Simulation summary

Formula & Symmetry & System & observed & Theory & Remark & Theoretical VBM–CBM gap [eV] \\
\hline
FeCoPdNi & P2/m & -0.5% biaxial strain in the (001) plane & - & LAK & - & 0.00 \\
C$_{18}$H$_8$N$_4$O$_2$ & P2$_1$/c & - & - & r2SCAN+D3(BJ) & - & 1.57 \\
Li1 Na1 Ra1 Se4 Sn1 & I$\bar{4}$ & - & - & M06-2X & - & 5.19 \\
In1 N8 Sc1 Y6 & P2/m & - & - & revTPSS & - & 0.47 \\
YTiF6 & Fm-3m & +1% biaxial strain in the (110) plane & - & GGA-PBEsol & - & 0.00 \\
Be1 Hg2 Te4 Zn1 & R3m & - & - & HSE & - & 0.93 \\
As1 Ga1 Pt5 & P4/mmm & - & - & HSE & - & 0.00 \\
Mg3 S6 Te2 Zn5 & P3m1 & - & - & r²SCAN & - & 0.94 \\
Bi1 Sb1 Y2 Zr2 & Cmmm & - & - & r²SCAN & - & 0.00 \\
elpasolite Cs$_2$KCrF$_6$ & - & - & - & r²SCAN & - & 3.68 \\
cubic perovskite barium zirconate & - & -3% (110) biaxial strain, out-of-plane dimension fixed & unstrained BaZrO3 (cubic perovskite, Pm-3m): band gap = 4.76 eV (UV-visible transmittance) & HISS & - & 5.53 \\
Se2 Tl1 Yb1 & P6$_3$/mmc & - & - & GGA-PBEsol & doubtful: two programs disagree under PBEsol; 4f levels left out & 0.77 \\
Br1 H1 I1 Sc1 & P3m1 & - & - & HSE06+D3(BJ) & - & 2.98 \\
Au2 Br1 Cl1 I4 & Pm & - & - & DSH & - & 1.89 \\
Ag1 In2 Na1 Te4 & I$\bar{4}$2m & fixed AgCuIn$_2$Te$_4$ cell & - & HSE & - & 1.24 \\
C$_{16}$H$_8$F$_6$O$_6$S$_2$ & P$\bar{1}$ & - & - & HSE06+D3 & - & 2.72 \\
Mo1 P2 Ti1 & P6$_3$/mmc & - & - & PBEsol+DMFT & - & 0.00 \\
Cd1 Mn1 Ni6 & P$\bar{6}$m2 & - & - & r2SCAN-L & - & 0.00 \\
HfNbF6 & P4/mmm & P4/mmm order with 33% unlike pairs & - & DFT-LDA & - & 0.00 \\
Co1 Pd2 Si4 Ti2 & P$\bar{3}$m1 & - & - & HSE & - & 0.00 \\
Sn2BiSbTe5 & Cmc21 & - & - & HSE & - & 0.23 \\
C$_8$H$_{26}$Al$_2$N$_4$ & P$\bar{1}$ & pressurized to 4.5 GPa & - & evGW0@r2SCAN & - & 6.33 \\
Ta2 W3 & R$\bar{3}$m & - & - & r2SCAN+rVV10 & - & 0.00 \\
NbN (niobium nitride) & Fm$\bar{3}$m & - & band gap = 0 eV (δ, cubic, a metal, no gap) & HSE & - & 0.00 \\